Formula & Symmetry & Case & experiment & Method & Remark & Result \\
\hline
CaO2 & C2/c & +3% uniaxial strain along [010], other dimensions held & - & r2SCAN+D4 & - & low-frequency dielectric constant 9.3 \\
In4N2PSb & P3m1 & - & - & GAM & without LO-TO splitting & maximum zone-center phonon frequency (no LO-TO splitting) 468 cm⁻¹ \\
ordered Ta0.2Nb0.8N & Amm2 & - & - & OFR2 & - & density of states within about 0.2 eV of the Fermi energy 0.088 states/eV per atom \\
SiC (carborundum) & P-6m2 & uniaxial strain ε = -0.5% along [11-20] & unstrained SiC (R3m): volume 10.33 Å³/atom (diffraction) & GFN1-xTB (tight binding) & - & average volume per atom 15.9 Å3/atom \\
BaMgGe & P4/nmm & - & - & LAK & - & calculated band gap Eg 0.00 eV \\
ordered Zn0.25Hg0.75Te & Amm2 & - & - & BEEF-vdW & - & average volume per atom 38.2 Å3/atom \\
TiHg2Se2S2 & Fmm2 & - & - & HSE06 & - & calculated Eg (direct) 1.874 eV; reciprocal of the direction-averaged inverse hole effective mass 0.658 m0 \\
AgLaOSe & P4/nmm & uniaxial strain ε = -1% along [001] & - & PBEsol & - & strain energy per atom 0.355 meV/atom; uniaxial stress (tension positive) -0.588 GPa \\